Crystal, Space group, System, Functional, Remark, Result, experimental value
monoclinic Ba₂P₂O₇, C2/m, -, BEEF-vdW, -, theoretical band gap 4.8 eV, -
monoclinic Ca₂InSbO₆, C2/m, -, r2SCAN, -, formation energy -2.4 eV per atom, -
cubic GaAs, -, -1% (110) biaxial strain, SevenNet-0+D3(BJ) (machine-learned potential), -, "energy relative to the unstrained cell 1.544 meV/atom; mean in-plane stress, positive in tension -1.087 GPa", -
orthorhombic ScAsO₄, Cmmm, -, PBEsol, -, formation energy -2.2 eV per atom, -
orthorhombic Sc₃VO₄Br₄, Fmm2, -, rVV10, -, shear modulus (Hill average) 24.57 GPa; Young's modulus (Hill average) 61.47 GPa; highest zone-centre vibration of the computed cell 631.1 cm⁻¹; largest spin moment on one atom 1.592 μB; energy of mixing from ScOBr and VOBr in the Pmmn structure 12.46 meV/atom; Poisson's ratio (Hill average) 0.251, -
monoclinic Ta₂VMnCo₂, C2/m, -, r2SCAN, doubtful, lowest optical phonon at the zone centre (negative if imaginary) 116.2 cm⁻¹, -
NaAlS2, I-4m2, -, MACE-MPA-0 (machine-learned potential), -, lowest optical phonon at the zone centre (negative if imaginary) 83.29 cm⁻¹, -
tetragonal Y₂Sc₂O, P4/mmm, -, PBEsol, -, "elastic constant C33 152.8 GPa; elastic constant C44 60.60 GPa; Drude plasma energy (mean over directions) 3.520 eV; Drude plasma energy (in the basal plane) 3.449 eV; Drude plasma energy (along c) 3.658 eV; resistivity times mean free path, ρλ (mean over directions) 12.50 10⁻¹⁶ Ω m²", -
rhombohedral Li₂BaMg₂Ga₂, R3̄m, -, PBEsol, -, volume 24 Å³ per atom, -
WMoN, P4/nmm, -, WC, -, formation energy -0.4 eV per atom, -
rhombohedral CdZn₅Se₆, R3m, -, r2SCAN, -, lowest optical phonon at the zone centre (negative if imaginary) 27.82 cm⁻¹; mean lattice thermal conductivity at 300 K 7.688 W/(m K); lattice thermal conductivity across the c axis at 300 K 8.741 W/(m K); lattice thermal conductivity along the c axis at 300 K 5.582 W/(m K); mean lattice thermal conductivity at 300 K with a single isotope of each element 7.982 W/(m K), "CdZn5Se6 (alloy, F-43m): thermal conductivity 3.946 W/(m K) (295 K, photopyroelectric diffusivity and effusivity)"
tetragonal Na₂SeO₄, I4̄2m, keeping the Na₂TeO₄ lattice, r2SCAN, -, static dielectric constant 4, -
CdGa2O4, P-42m, -1.2% biaxial strain in the (001) plane, r2SCAN, -, theoretical band gap 2.0 eV, "unstrained CdGa2O4 (Fd-3m): band gap 3.5 eV (powder, diffuse reflectance)"
rhombohedral NbGaCl₆, R3̄, -, PBEsol, -, shear modulus (Hill average) 6.59 GPa; Young's modulus (Hill average) 16.33 GPa; elastic constant C11 19.06 GPa; elastic constant C12 3.76 GPa; elastic constant C13 7.07 GPa, -
rhombohedral CaBi₂SnO₆, R3, "ε_[112̄0] = +0.5%, uniaxial", PBEsol, -, theoretical smallest direct gap 3.127 eV, -
YSc2InN, P4/mmm, "+1.5% uniaxial strain along [110], other dimensions held", PBEsol, -, "density of states within about 0.2 eV of the Fermi level 0.464 states/eV per atom; energy relative to the unstrained cell 2.966 meV/atom; uniaxial stress, positive in tension 3.309 GPa", -
tetragonal Ag₂CdSiSe₄, I4̄2m, "ε_[001] = +0.5%, uniaxial", HSE06, -, lowest optical phonon at the zone centre (negative if imaginary) 33.99 cm⁻¹, -
tetragonal Nb₂S, P4/nmm, "ε_[110] = +2%, uniaxial", r²SCAN+D3(BJ), -, lattice constant a 3.358 Å; lattice constant c 9.083 Å; density 7.067 g/cm³; mean distance to the nearest neighbour 2.549 Å; shortest distance from Nb to its first shell of neighbours 2.509 Å; longest distance from Nb to its first shell of neighbours 3.358 Å, -
monoclinic AgPbCl₃, Pm, -, HSEsol, -, volume 32 Å³ per atom, -
Sc2Se3, C2/m, -, r2SCAN, -, formation energy -1.9 eV per atom, -
rhombohedral KInCl₃, R3, -, HSE06, -, theoretical band gap 3.0 eV, -
orthorhombic CuAg, Pmmn, -, r2SCAN, -, transverse speed of sound in a polycrystal 1.729 km/s; elastic Debye temperature 238.3 K, -
tetragonal Rb₂AuH₅, I4mm, +2.4% (001) biaxial strain, HSE06, -, lattice constant a 6.142 Å; lattice constant c 8.833 Å; density 3.717 g/cm³; mean distance to the nearest neighbour 2.033 Å; shortest distance from Rb to its first shell of neighbours 3.077 Å; longest distance from Rb to its first shell of neighbours 3.190 Å, -
hexagonal Ti₂AlN, P6₃/mmc, "ε_[11̄00] = +1%, uniaxial", r2SCAN, without LO-TO splitting, highest zone-center phonon 601 cm⁻¹, -